Simulation summary

TiRu₂Ag (Fm3̄m) by SevenNet-l3i5 (machine-learned potential) => V/N 15.4 Å³/atom
Bi7Sb (R3m), -1% uniaxial strain along [0001] by PBE => V/N 36.2 Å³/atom
As2Se3 (C2/m), -2% biaxial strain in the (100) plane by PBE+D3(BJ) => V/N 22.3 Å³/atom; vs experiment: unstrained As2Se3 (C2/m): volume 23.13 Å³/atom (diffraction)
HfTiO₄ (Pmc2₁), +1.5% (100) biaxial strain by PET-OMAD-S (machine-learned potential) => V/N 18.7 Å³/atom
Pb₂BiTaO₆ (Amm2) by PBEsol => V/N 16.6 Å³/atom
Cs₃TaO₈ (I4̄2m) by r2SCAN => V/N 19.1 Å³/atom
HfZrNbN₃ (Imm2) by PBEsol => V/N 11.2 Å³/atom
Sr₂TiSnO₆ (Pmm2), 5 GPa by r²SCAN+D3(BJ)-ATM => V/N 12.3 Å³/atom